Simulation summary

When chalcopyrite CdGeP2 [I-42d] (+1.5% biaxial strain in the (001) plane) is calculated with HSE, the computed band gap is 1.6 eV. Experiment gives unstrained CdGeP2 (chalcopyrite, I-42d) a band gap of 1.72 eV.
We ran r2SCAN+rVV10 on ZnNb2Se6 [C2/m] and found that its computed band gap is 0.0 eV.
When orthorhombic Al₄NP₂Sb [Pmm2] (in the unit cell of Ga₄NP₂Sb) is calculated with HSE, the computed band gap is 0.0 eV.
We ran HSE on Sn7Ge7Si2 [P3m1] and found that its computed band gap is 0.0 eV.
We ran HSE on monoclinic AuAgBr₅ [C2/m] and found that its computed band gap is 0.0 eV.
When orthorhombic PbGeAs₂ [Fdd2] is calculated with GGA-PBEsol, the computed band gap is 0.0 eV.
When triclinic CsHg [P-1] is calculated with r²SCAN, the computed band gap is 0.0 eV.
We ran rSCAN on moganite (SiO2) [C2/c] and found that its computed band gap is 6.5 eV. As measured, SiO2 (amorphous, fused silica) has a band gap of 9.0 eV (298 K).
When hexagonal V₃Al [P6₃/mmc] is calculated with LDA, the computed band gap is 0.0 eV. When V3Al (phase not stated) is measured, the band gap is 0 eV (a metal, no gap).
When monoclinic GeGaF₅ [C2/c] (in the unit cell of SnGaF₅) is calculated with HSE, the computed band gap is 5.4 eV.
We ran vdW-DF2 on triclinic C₄H₈N₁₀O₈ [P-1] (-1.5% (001) biaxial strain) and found that its computed band gap is 2.6 eV.
When monoclinic AgBi₃S₅ [C2/m] (+3% (100) biaxial strain) is calculated with r2SCANh, the computed band gap is 1.1 eV. When unstrained AgBi3S5 (C2/m) is measured, the band gap is 0.6 eV (polycrystal, 295 K, diffuse reflectance absorption edge).
We ran HSE on rhombohedral LaY₃Hf₄O₁₄ [R-3m] (-1% (0001) biaxial strain) and found that its computed band gap is 5.2 eV.
When tetragonal HgTe [P4₂/mnm] is calculated with PBEsol+SOC (remark: doubtful: so small a gap may close between the k-points), the computed band gap is 0.0 eV. When HgTe (F-43m) is measured, the band gap is 0.0 eV (300 K).
We ran HSE on Ir7Sn [Fm-3m] (+2.4% uniaxial strain along [110]) and found that its computed band gap is 0.0 eV.
We ran DD-r2SCANH on COS [R3m] (+2% biaxial strain in the (10-10) plane, other dimensions held) and found that its computed band gap is 8.8 eV.
We ran HSE on cubic ThPb [Pm-3m] and found that its computed band gap is 0.0 eV.
We ran r²SCAN on monoclinic BaSrMgGa₂Bi₄ [Cm] and found that its computed band gap is 0.0 eV.
We ran HSE on orthorhombic Nb₆WFe [Amm2] (in the unit cell of V₆WFe) and found that its computed band gap is 0.0 eV.
We ran r²SCAN on rhombohedral Mn₆Si₃Ge [R3m] (at 6 GPa) and found that its computed band gap is 0.0 eV.
When orthorhombic C₆H₁₁AuCl₂S₃ [P2₁2₁2₁] (+1% [001] uniaxial strain) is calculated with HSE06+D3, the computed band gap is 4.6 eV.
We ran sX-LDA on trigonal Ga₆NP₄As [P3m1] (at 2.5 GPa) and found that its computed band gap is 0.0 eV.
When trigonal Yb₂O₂S [P-3m1] is calculated with SG4 (remark: 4f levels left out), the computed band gap is 3.0 eV.
When tetragonal LuAgS₂ [I4₁md] is calculated with HSEsol, the computed band gap is 1.9 eV.
We ran HISS on tetragonal Ni₁₂AlP₃ [P4/mmm] (+1.6% (100) biaxial strain) and found that its computed band gap is 0.0 eV.
When trigonal HgCd₅S₂Te₄ [P3m1] is calculated with HSE, the computed band gap is 0.8 eV.
We ran LDA on AgCoCu2Al6 [P3m1] and found that its computed band gap is 0.0 eV.
When cubic CuAlF₄ [P-43m] is calculated with GW (G0W0@LDA), the computed band gap is 4.1 eV.
We ran r²SCAN on trigonal Hg₆Se₅Te [P-3m1] and found that its computed band gap is 0.0 eV.
We ran HSE on LuAuOS [Cmme] and found that its computed band gap is 0.8 eV.
When orthorhombic C₂H₆Br₅SeTa [Cmc2₁] (at 4 GPa) is calculated with r2SCAN+D3(BJ), the computed band gap is 2.0 eV.
We ran HISS on monoclinic CePd₂Al₃In₅ [Cm] and found that its computed band gap is 0.0 eV.